Calculated properties

1. CoPd2Ni3 (No. 38): PET-OMat-S (machine-learned potential) volume per atom 12.4 Å³ per atom
2. alpha-NiS (No. 194): rSCAN volume per atom 13.1 Å³ per atom; vs experiment: volume 13.71 Å³/atom (300 K, diffraction)
3. Ti4InAlC2 (No. 187), (0001)-plane biaxial strain: +3%: PET-OMAD-S (machine-learned potential) volume per atom 14.8 Å³ per atom
4. TiNbAlC (No. 164), ε_[0001] = +2.4%, uniaxial: PBE volume per atom 14.5 Å³ per atom
5. cassiterite (SnO2), starting space group Imma: MACE-MPA-0 (machine-learned potential) volume per atom 12.5 Å³ per atom; vs experiment: volume 11.92 Å³/atom (diffraction)
6. PbSn4Se5 (No. 139): LAK volume per atom 30.5 Å³ per atom
7. Fe2PtNi5 (No. 123): PBEsol volume per atom 11.3 Å³ per atom
8. ordered Hf0.875Zr0.125C (No. 12), 2.5 GPa: PET-OMat-S (machine-learned potential) volume per atom 12.5 Å³ per atom
9. ordered Sn0.2Si0.8C (No. 8), ε_[010] = -0.5%, uniaxial: PET-OMAD-S (machine-learned potential) volume per atom 11.3 Å³ per atom
10. t-ZrO2: r2SCAN+SOC volume per atom 11.3 Å³ per atom; vs experiment: volume 11.13 Å³/atom (diffraction)
11. Na3Ag2 (P4/mmm): PBE volume per atom 25.1 Å³ per atom
12. SnGeSi2O8 (No. 5), (100)-plane biaxial strain: +1.2%: LDA (remark: doubtful: it relaxed to a cell whose proportions differ from the given one's by over 8%) volume per atom 12.8 Å³ per atom
13. Y2MnAlO6 (R-3): PET-OMat-S (machine-learned potential) volume per atom 11.0 Å³ per atom
14. In2Ga3AlP6 (P3m1): GFN1-xTB (tight binding) volume per atom 23.3 Å³ per atom
15. SnSi7C5Ge3 (Pm), -1.5% biaxial strain in the (010) plane: PBEsol volume per atom 13.4 Å³ per atom
16. RuRh (C2): r2SCAN volume per atom 13.6 Å³ per atom
17. ZrSi3O8 (No. 42), (100)-plane biaxial strain: +1.5%: CHGNet 0.3.0 (machine-learned potential) volume per atom 21.2 Å³ per atom
18. NbP (I41md), +3% uniaxial strain along [001]: optB88-vdW volume per atom 16.5 Å³ per atom
19. MgZnGe2O6 (No. 146), 6 GPa: SevenNet-l3i5 (machine-learned potential) volume per atom 9.9 Å³ per atom
20. Cd4HgSe2Te3 (No. 44), (100)-plane biaxial strain: -1%: Stillinger-Weber (force field) volume per atom 30.9 Å³ per atom
21. NaInS2 (No. 166): PET-OMat-S+D3(BJ) (machine-learned potential) volume per atom 20.5 Å³ per atom; vs experiment: volume 20.76 Å³/atom (diffraction)
22. hcp Fe (No. 194): optB88-vdW volume per atom 10.2 Å³ per atom; vs experiment: Fe (Im-3m): volume 11.77 Å³/atom (300 K, diffraction)
23. InGaAsSb (P3m1): PET-OMat-S (machine-learned potential) volume per atom 29.9 Å³ per atom
24. HfGeO4 (P-4m2), at 3 GPa: CHGNet 0.3.0 (machine-learned potential) volume per atom 10.8 Å³ per atom; vs experiment: HfGeO4 (I41/a) at ambient pressure: volume 10.34 Å³/atom (diffraction)